DFT results

| crystal | symmetry | case | functional | remark | result | observed |
|---|---|---|---|---|---|---|
| hexagonal W₂GaC | P6₃/mmc, hexagonal | - | DFT-LDA | - | density of states within about 0.2 eV of the Fermi level 0.535 states/eV per atom | - |
| hexagonal Mn₄C₂PSe | P6̄m2, hexagonal | - | HSE06 hybrid DFT | - | density of states within about 0.2 eV of the Fermi level 0.252 states/eV per atom; spin polarisation near the Fermi level 69.49 %; largest spin moment on one atom 4.039 μB | - |
| rhombohedral Fe₃CoSi₄ | R3, rhombohedral | - | HSE12s | - | density of states within about 0.2 eV of the Fermi level 0.243 states/eV per atom; spin polarisation near the Fermi level -22.46 %; largest spin moment on one atom 2.648 μB | - |
| tetragonal Fe₂NiAlC | P4/mmm, tetragonal | - | DFT (PBEsol) | - | density of states within about 0.2 eV of the Fermi level 0.808 states/eV per atom; spin polarisation near the Fermi level -39.86 %; largest spin moment on one atom 0.899 μB; magnetocrystalline anisotropy (positive for an easy axis) -0.038 meV/atom; magnetocrystalline anisotropy per volume (positive for an easy axis) -0.590 MJ/m³; orbital moment of the most magnetic element 0.008 μB | - |
| rhombohedral AgNi₂Sn₄ | R3̄m, rhombohedral | - | MS1 | doubtful | density of states within about 0.2 eV of the Fermi level 0.329 states/eV per atom | - |
| orthorhombic CoPt | Pnma, orthorhombic | - | r2SCAN+SOC | - | density of states within about 0.2 eV of the Fermi level 0.671 states/eV per atom; largest spin moment on one atom 2.125 μB; largest orbital moment on one atom, in size 0.074 μB | CoPt (P4/mmm): ordered moment = 1.7 μB (for Co, on a powder) |
| Ni2CuTi5 | Imm2 | - | r2SCAN+rVV10 | - | density of states within about 0.2 eV of the Fermi level 1.346 states/eV per atom | - |
| ZnIrF6 | R-3 | - | DFT (PBEsol) | - | density of states within about 0.2 eV of the Fermi level 0.846 states/eV per atom; spin polarisation near the Fermi level -97.03 %; shear modulus (Hill average) 22.95 GPa; Young's modulus (Hill average) 56.08 GPa; elastic constant C11 54.10 GPa; elastic constant C12 6.37 GPa | - |
| hexagonal Ag₅Si | P6̄2m, hexagonal | - | HSE12s | - | density of states within about 0.2 eV of the Fermi level 0.293 states/eV per atom | - |
| TaNi7 | P-6m2 | - | r2SCAN meta-GGA | doubtful: the average over energy may be far from the value at the Fermi level itself, and can even change the other way | density of states within about 0.2 eV of the Fermi level 1.413 states/eV per atom | - |
| L12 AgCu3 | Pm-3m | - | DFT (PBEsol) | doubtful: the k-mesh, or the interpolation on it, may be too coarse | density of states within about 0.2 eV of the Fermi level 0.335 states/eV per atom; mean Fermi velocity 8.786 10⁵ m/s | - |
| tetragonal BeAg₂PbS₄ | I4̄2m, tetragonal | - | DFT (PBEsol) | - | density of states within about 0.2 eV of the Fermi level 0.392 states/eV per atom; shear modulus (Hill average) 17.14 GPa; Young's modulus (Hill average) 47.32 GPa; elastic constant C11 75.97 GPa; elastic constant C12 55.46 GPa; elastic constant C13 61.13 GPa | - |
| cubic indium monotelluride | Fm3̄m, cubic | uniaxially strained by +2% along [110] | HSE03 | - | density of states within about 0.2 eV of the Fermi level 0.454 states/eV per atom; mean Fermi velocity 9.986 10⁵ m/s | - |
| tetragonal Sr₂RuS₄ | I4/mmm, tetragonal | - | SCAN | - | density of states within about 0.2 eV of the Fermi level 0.645 states/eV per atom | - |
| cubic Ca₆Cd₂N | Fm3̄m, cubic | -0.5% biaxial strain parallel to (111) | PBEsol+D3(BJ) | - | density of states within about 0.2 eV of the Fermi level 0.837 states/eV per atom | - |
| cubic CoCu | Pm3̄m, cubic | - | r2SCAN meta-GGA | - | density of states within about 0.2 eV of the Fermi level 0.835 states/eV per atom; mean Fermi velocity 3.509 10⁵ m/s; spin polarisation near the Fermi level -64.51 %; largest spin moment on one atom 1.787 μB | - |